Computed values

According to r2SCAN meta-GGA, TiRuSi (Pnma) (-1% uniaxial strain along [010]) has a volume of 14.4 Å³ per atom. Measurements on unstrained TiRuSi (Ima2) find a volume of 14.16 Å³/atom (diffraction).
At the HSE06+D3 level, Zr2SnS6 (P-3m1) (-3.6% biaxial (0001) strain at constant perpendicular cell length) shows a calculated smallest direct gap of 2.131 eV, a hole mass (harmonic mean over directions) of 0.382 m_e, an energy relative to the unstrained cell of 34.04 meV/atom and a mean in-plane stress, positive in tension of -6.903 GPa.
At the DFT (PBEsol) level, KO3Br (P21/m) (in the unit cell of KO3Cl) shows a static dielectric constant of 5.3. Experimentally, unstrained KO3Br (R3m) has a static permittivity of 7.3 (295 K, dielectric measurement at 2 MHz).
According to PET-OMat-S (machine-learned potential), Ni9ZnSb2 (P4/mmm) has a volume of 12.4 Å³ per atom.
At the PBE0 level, C8H8N18O8 (P-1) (+1% biaxial strain in the (001) plane) shows a calculated smallest direct gap of 3.704 eV.
According to HSE06 hybrid DFT, ScTiPbN (P-3m1) has a density of states within about 0.2 eV of the Fermi level of 0.368 states/eV per atom, a shear modulus (Hill average) of 79.11 GPa, a Young's modulus (Hill average) of 195.8 GPa, an elastic constant C11 of 255.9 GPa, an elastic constant C12 of 84.44 GPa and an elastic constant C13 of 51.78 GPa.
At the r²SCAN+D3(BJ) level, C2H12F6N6Ti (C2/m) (+2.4% biaxial strain in the (001) plane, other dimensions held) (remark: doubtful) shows a hole mass (harmonic mean over directions) of 2.406 m_e.
According to HSE06 hybrid DFT, OsPd8 (I4/mmm) (remark: doubtful) has a volume of 15.0 Å³ per atom.
At the rSCAN level, Pd2AuIn (P4/mmm) shows a density of states within about 0.2 eV of the Fermi level of 0.178 states/eV per atom and a mean Fermi velocity of 6.267 10⁵ m/s.
According to HISS, CeNi (Cmcm) (uniaxial strain ε = -0.5% along [010]) has a calculated band gap of 0.00 eV. Experiment gives unstrained CeNi (Cmcm) a band gap of 0 eV (a metal, no gap).
According to BLYP, TaNi4Al5 (P4/mmm) (biaxial ε∥ = +1.5%, (001) plane) has a density of states within about 0.2 eV of the Fermi level of 0.399 states/eV per atom.
At the HSE12s level, Co4NiPt4Cu (Cm) (at 1.5 GPa) shows a calculated band gap of 0.00 eV.